First-principles data

Within DFT-HSE06, orthorhombic Cu₃ScO₆ (Cmmm, no. 65) is found to have a site magnetic moment (max.) of 1.08 μ_B, a magnetic polarization J of 0.00 T and an energy of the lowest non-ferromagnetic order relative to the ferromagnetic state of -19 meV per magnetic atom.
The (100) facet of orthorhombic CdZnMnTe₃ (Imm2, no. 44) was studied in r2SCAN+rVV10, where its surface formation energy equals 0.44 J m-2.
Sr4Ti3O10 (I4/mmm) was studied in DFT-r2SCAN, where its ε∞ (r2SCAN) equals 5.09. When Sr4Ti3O10 (I4/mmm) is measured, the electronic permittivity is 4.7 (powder, infrared reflectivity fit).
Within DFT-r2SCAN, the (310) facet of tetragonal Ti₃Si₂ (P4/mbm, no. 127) is found to have an electron work function of 4.06 eV.
Within r2SCAN+rVV10, the (100) facet of monoclinic InTeSe (P2₁/c, no. 14) is found to have an ionization potential (IP) of 5.53 eV.
orthorhombic NbFeB (Cmcm, no. 63) was studied in the RPA on the volume (on r2SCAN's orbitals), where its RPA equilibrium volume equals 11.61 Å^3/atom. In experiments on NbFeB (P-62m), the volume is 11.22 Å³/atom (diffraction).
rhombohedral BeGaPSe (R3m, no. 160) was studied in DFT-r2SCAN, where its elastic shear modulus equals 54 GPa and its Young's modulus E equals 132 GPa.
Sr2Bi (I4/mmm) was studied in DFT-r2SCAN, where its magnetic moment per atom equals 0.00 μB per atom.
Within r2SCAN+U, dorallcharite (TlFe₃(SO₄)₂(OH)₆) is found to have a calculated smallest direct band-gap energy Eg,dir of 2.01 eV.
Within r2SCAN+U, orthorhombic Pr₃CoO₆ (Cmc2₁, no. 36) (remark: 4f moments left out) is found to have a magnetic moment per atom of 0.40 μB per atom.
Within DFT-r2SCAN, the (10-12) facet of trigonal Ba₃NiSb₂O₉ (P-3m1, no. 164) is found to have a surface formation energy of 0.93 J m-2.
Rb2HgSnS4 (I-42m) was studied in r2SCAN+rVV10, where its magnetic moment per atom equals 0.00 μB per atom.